DFT results

InAsO4 in I41/a
functional: r2SCAN
remark: without LO-TO splitting
highest zone-center phonon frequency: 812 cm⁻¹

Al<sub>2</sub>CuSbSe<sub>2</sub> in I-4m2
functional: r2SCAN
remark: without LO-TO splitting
highest zone-center phonon frequency: 381 cm⁻¹

Ni<sub>2</sub>Co<sub>2</sub>GeSi in P4mm, on the lattice of Pd2Ni2GeSi
functional: MACE-MPA-0 (machine-learned potential)
remark: without LO-TO splitting
highest zone-center phonon frequency: 329 cm⁻¹

GaMn in P2<sub>1</sub>3
functional: PET-OMat-S (machine-learned potential)
remark: without LO-TO splitting
highest zone-center phonon frequency: 263 cm⁻¹

CuH<sub>2</sub>N in P-42<sub>1</sub>m
functional: r²SCAN+D3(BJ)
remark: without LO-TO splitting
highest zone-center phonon frequency: 3386 cm⁻¹

Ag<sub>4</sub>CdCaS<sub>4</sub> in C2/m
functional: r2SCAN
remark: without LO-TO splitting
highest zone-center phonon frequency: 265 cm⁻¹

Y<sub>4</sub>GaInSb<sub>6</sub> in Cm
functional: PBEsol
remark: without LO-TO splitting
highest zone-center phonon frequency: 190 cm⁻¹

Pb<sub>3</sub>O<sub>4</sub> (lead tetroxide) in Pbam
functional: LDA
remark: without LO-TO splitting
highest zone-center phonon frequency: 520 cm⁻¹
measured: Pb3O4 (minium, P42/mbc): highest zone-centre phonon = 548 cm⁻¹ (powder, 295 K, micro-Raman)

ZnLaSi in P-6m2, +3% biaxial strain in the (0001) plane
functional: LDA
remark: without LO-TO splitting
highest zone-center phonon frequency: 293 cm⁻¹

Sr<sub>4</sub>GeS<sub>5</sub> in I4
functional: HSE06
remark: without LO-TO splitting
highest zone-center phonon frequency: 279 cm⁻¹

V<sub>2</sub>NbSi<sub>6</sub> in C222
functional: PBEsol
remark: without LO-TO splitting
highest zone-center phonon frequency: 434 cm⁻¹

AgF (silver monofluoride) in P6<sub>3</sub>/mmc
functional: r2SCAN
remark: without LO-TO splitting
highest zone-center phonon frequency: 342 cm⁻¹

Al<sub>2</sub>PdCuTi<sub>2</sub> in C2/m
functional: SevenNet-0 (machine-learned potential)
remark: without LO-TO splitting
highest zone-center phonon frequency: 430 cm⁻¹

MnScCsCl<sub>6</sub> in P312
functional: MACE-MPA-0 (machine-learned potential)
remark: without LO-TO splitting
highest zone-center phonon frequency: 279 cm⁻¹

NiPdSi in P4<sub>2</sub>/mmc
functional: GAM
remark: without LO-TO splitting
highest zone-center phonon frequency: 410 cm⁻¹

NaAg2TlCl6 in R3
functional: PET-OMat-S (machine-learned potential)
remark: without LO-TO splitting
highest zone-center phonon frequency: 219 cm⁻¹

In<sub>3</sub>P<sub>2</sub>N in Imm2
functional: PBEsol
remark: without LO-TO splitting
highest zone-center phonon frequency: 504 cm⁻¹

InSc<sub>5</sub>N<sub>6</sub> in Pmmm
functional: r2SCAN
remark: without LO-TO splitting
highest zone-center phonon frequency: 650 cm⁻¹

Sn<sub>2</sub>Sr<sub>4</sub>TeSe<sub>5</sub> in C2/m
functional: MACE-MPA-0 (machine-learned potential)
remark: without LO-TO splitting
highest zone-center phonon frequency: 180 cm⁻¹

Al<sub>3</sub>GaCu<sub>2</sub> in P-4m2
functional: MACE-MPA-0 (machine-learned potential)
remark: without LO-TO splitting
highest zone-center phonon frequency: 281 cm⁻¹

RhPt5 in C2/m, +2.4% uniaxial strain along [100]
functional: PBEsol
remark: without LO-TO splitting
highest zone-center phonon frequency: 209 cm⁻¹

4H-elemental silver in P6<sub>3</sub>/mmc, +2.4% uniaxial strain along [11-20], other dimensions held
functional: PBEsol
remark: without LO-TO splitting
highest zone-center phonon frequency: 172 cm⁻¹

Sn<sub>2</sub>CdSe<sub>2</sub>Te in P3m1, +1.5% biaxial strain in the (0001) plane
functional: PET-MAD-S 1.6 (machine-learned potential)
remark: without LO-TO splitting
highest zone-center phonon frequency: 146 cm⁻¹

Ag<sub>2</sub>CaS<sub>2</sub> in I4/mmm
functional: SevenNet-0 (machine-learned potential)
remark: without LO-TO splitting
highest zone-center phonon frequency: 260 cm⁻¹

Ga<sub>3</sub>Sc<sub>4</sub>N<sub>7</sub> in R3m
functional: PBEsol
remark: without LO-TO splitting
highest zone-center phonon frequency: 671 cm⁻¹

TaAsO<sub>5</sub> in P4/nmm, -3.6% uniaxial strain along [110]
functional: r2SCAN
remark: without LO-TO splitting
highest zone-center phonon frequency: 1038 cm⁻¹

AlInPBi in Pmm2
functional: LDA
remark: without LO-TO splitting
highest zone-center phonon frequency: 365 cm⁻¹

Mg<sub>5</sub>Se<sub>3</sub>Te<sub>2</sub> in R3m
functional: MACE-MPA-0 (machine-learned potential)
remark: without LO-TO splitting
highest zone-center phonon frequency: 293 cm⁻¹

NaRb<sub>5</sub>SOTe in P4mm
functional: PBEsol
remark: without LO-TO splitting
highest zone-center phonon frequency: 413 cm⁻¹

K2NiF4-type C2S, +2% biaxial strain in the (100) plane, other dimensions held
functional: PET-OMat-S (machine-learned potential)
remark: without LO-TO splitting
highest zone-center phonon frequency: 688 cm⁻¹

AlW<sub>2</sub> in I4/mcm
functional: optB88-vdW
remark: without LO-TO splitting
highest zone-center phonon frequency: 517 cm⁻¹

GaAlRu<sub>2</sub> in P4/mmm
functional: HSE06
remark: without LO-TO splitting
highest zone-center phonon frequency: 325 cm⁻¹